Computed values

At the r2SCAN level, BaSc2Si3O10 (P21/m) shows a volume per atom of 12 Å³/atom. As measured, BaSc2Si3O10 (P21/m) has a volume of 12.37 Å³/atom (diffraction).
According to r²SCAN+rVV10, Rb2BaHg2F4 (Cmmm) has a volume per atom of 25 Å³/atom.
At the PBE level, CsNa2Bi (R-3m, rhombohedral) shows a volume per atom of 43 Å³/atom.
According to r²SCAN+rVV10, Tl2Se3 (C2/c) has a volume per atom of 28 Å³/atom.
According to PBEsol, Rb2TlSn3F9 (P31m, trigonal) has a volume per atom of 19 Å³/atom.
At the r2SCAN level, monoclinic AlNbO4 shows a volume per atom of 12 Å³/atom.
According to r2SCAN, TaS (P6_3/mmc, hexagonal) has a volume per atom of 15 Å³/atom.
According to PBEsol, Al4Ge7Si2As3 (P-4m2, tetragonal) has a volume per atom of 23 Å³/atom.
At the r2SCAN level, SrAlGe (P6_3/mmc, hexagonal) shows a volume per atom of 25 Å³/atom.
At the rev-vdW-DF2 level, Rb2PtBr4 (P4/mmm, tetragonal) shows a volume per atom of 36 Å³/atom.
At the r2SCAN level, Mg3ZnO4 (P4/mmm, tetragonal) shows a volume per atom of 9 Å³/atom.
At the r²SCAN+rVV10 level, Nb2CAs MAX phase shows a volume per atom of 14 Å³/atom.